Simulation summary

With PBE0@PBE, we obtain for the (11-20) surface of GaP (space group R-3m) (3.9 Å film) a computed smallest direct gap of 2.208 eV. In the lab, bulk GaP (F-43m) shows a smallest direct gap of 2.88 eV. With PBE, we obtain for gamma-tin difluoride(001) (6.2 Å film) a computed smallest direct gap of 3.138 eV. With PBE, we obtain for Cu2ClBr(010) (space group No. 26) (6.6 Å film) a computed smallest direct gap of 1.352 eV. Calculations on the (001) surface of BaGeO3 (space group P212121) (6.4 Å film) with r²SCAN yield a computed smallest direct gap of 4.285 eV. With HSE06@PBE, we obtain for hafnium zirconate(010) (space group No. 59) (5.4 Å film) a computed smallest direct gap of 4.390 eV. Calculations on Mg4H2O5 (space group No. 164) with PBE+D3(BJ) yield a computed smallest direct gap of 4.471 eV. Calculations on zinc blende SnGe(110) (8.7 Å film, hydrogen-capped) with HSE06 yield a computed smallest direct gap of 1.574 eV. With PW91, we obtain for α-disodium disulfide(10-10) (17.6 Å film) a computed smallest direct gap of 1.192 eV. With WC, we obtain for alpha-lithium metagallate(11-20) (7.3 Å film) a computed smallest direct gap of 2.502 eV. As measured, bulk LiGaO2 (Pna21) has a band gap of 5.6 eV (powder, optical band gap). Calculations on InGaAsSb(11-20) (space group No. 156) (8.6 Å film) with B3LYP yield a computed smallest direct gap of 1.948 eV. With HSE06@PBE, we obtain for rutile tin(IV) oxide(110) (13.5 Å film) a computed smallest direct gap of 2.396 eV. In the lab, bulk SnO2 (P42/mnm) shows a band gap of 3.6 eV (300 K, optical). Calculations on a (11-20) thin film of ZnSiAsSb (about 8 Å thick (on the ordered crystal's own axes), with Bi for the outermost As) with PW91 (remark: doubtful: the gap is so narrow that the bands may be crossed or inverted) yield a computed smallest direct gap of 0.350 eV. Calculations on a sheet of W3S4Se2 (space group Cm) (1 layer) with LDA yield a computed smallest direct gap of 1.850 eV. Calculations on HfSSe (space group No. 8) with HSE06@PBE yield a computed smallest direct gap of 1.620 eV. Calculations on lithium zirconium nitride(10-11) (space group No. 164) (5.0 Å film) with HSE06@PBE yield a computed smallest direct gap of 2.402 eV. Calculations on alpha-LiFeO2-type lithium indate(100) (8.7 Å film) with HSE06@PBE yield a computed smallest direct gap of 3.492 eV. Calculations on Pb2SnSe3 (space group Immm) with r2SCAN+rVV10 yield a computed smallest direct gap of 0.161 eV. Measurements on Pb2SnSe3 (alloy, Fm-3m) find a band gap of 0.1 eV (film, doped, 2 K, infrared Landau-level magneto-spectroscopy). Calculations on ScAl2N3 (space group No. 164) with HSE06 yield a computed smallest direct gap of 3.824 eV. With HSEsol, we obtain for HgZnTe2(11-20) (space group No. 156) (9.0 Å film) a computed smallest direct gap of 1.828 eV. With HSE06@PBE, we obtain for zinc telluride(110) (space group No. 216) (8.7 Å film) a computed smallest direct gap of 2.619 eV. Experiment gives bulk ZnTe (sphalerite, F-43m) a band gap of 2.2 eV. With HSE06@PBE, we obtain for lithium calcium germanate(100) (space group No. 121) (5.1 Å film) a computed smallest direct gap of 5.171 eV. With HSE06@PBE, we obtain for a sheet of ZrS2 (space group P-3m1) (5 layers) a computed smallest direct gap of 2.669 eV. Calculations on a (110) thin film of zinc monoselenide (about 12 Å thick) with PBE+D3(BJ) yield a computed smallest direct gap of 1.787 eV. With PBEsol, we obtain for Al5P3As2(11-20) (space group No. 160) (7.9 Å film) a computed smallest direct gap of 1.362 eV. With PBE, we obtain for In2Al3Sb5(11-20) (space group No. 160) (9.0 Å film) a computed smallest direct gap of 1.134 eV. With PBE+D3, we obtain for CaGaGeH(11-20) (space group No. 156) (10.4 Å film) a computed smallest direct gap of 0.704 eV. With HSE06, we obtain for the (010) surface of In2GaAs2Sb (space group Imm2) (13.1 Å film) a computed smallest direct gap of 1.069 eV. With HSE06, we obtain for the (11-20) surface of 2H-LiNbS2 (space group P63/mmc) (8.3 Å film) a computed smallest direct gap of 0.681 eV. With LDA, we obtain for Zn3S2Se (space group No. 156) a computed smallest direct gap of 1.387 eV. Calculations on rock salt lithium hydride with LDA yield a computed smallest direct gap of 2.607 eV. With HSE06, we obtain for BeZnS2 (space group No. 160) a computed smallest direct gap of 4.598 eV. With HSE06@PBE, we obtain for cesium strontium bromide(100) (space group No. 62) (8.4 Å film) a computed smallest direct gap of 5.362 eV.